Within DFT-r2SCAN, Heusler Mn2VGa (Fm-3m) is found to have a total magnetic moment per atom of 1.11 μB per atom. In the lab, it shows a saturation moment per atom of 0.47 μB (polycrystal, 5 K, magnetometry).
EuO (Fm-3m) was studied in revPBE+D3, where its total magnetic moment per atom equals 3.48 μB per atom. When it is measured, the saturation moment per atom is 3.4 μB (NaCl type, 0 K).
Within RPBE, Heusler Co2TiAl (Fm-3m) is found to have a total magnetic moment per atom of 0.25 μB per atom. Measurements on Co2TiAl (Fm-3m) find a saturation moment per atom of 0.185 μB (L2_1 Heusler).
CsCl-type YRh was studied in r2SCAN0, where its total magnetic moment per atom equals 0.07 μB per atom.
fct FePt was studied in DFT-r2SCAN, where its total magnetic moment per atom equals 1.78 μB per atom. Experiment gives it a net moment of 1.7 μB/atom.
Heusler Ni2TiGa was studied in OFR2, where its total magnetic moment per atom equals 0.00 μB per atom.
CoB (Pnma) was studied in DFT-r2SCAN, where its total magnetic moment per atom equals 0.00 μB per atom.
inverse spinel MgFe2O4 (Imma) was studied in PBE0, where its total magnetic moment per atom equals 0.00 μB per atom. Experimentally, MgFe2O4 (alloy, Fd-3m) has a saturation moment per atom of 0.1765 μB (91% dense, 10 K, M-H loops to 90 kOe).
Within rVV10, Fe2BP3O12 (P63/m) (remark: in its own antiferromagnetic order) is found to have a total magnetic moment per atom of 0.00 μB per atom.
theta-Fe3C was studied in RPBE, where its total magnetic moment per atom equals 1.46 μB per atom. As measured, it has a saturation moment per atom of 1.2 μB (cementite, 291 K, average per Fe atom at 18 C).
CuHg(SeO3)2 (P21/c) was studied in HSEsol (remark: in its own antiferromagnetic order), where its total magnetic moment per atom equals 0.00 μB per atom.
EuCd2P2 (P-3m1) was studied in RPBE, where its total magnetic moment per atom equals 1.40 μB per atom. In experiments on it, the saturation moment per atom is 1.38 μB (trigonal CaAl2Si2-type, 1.8 K, magnetometry).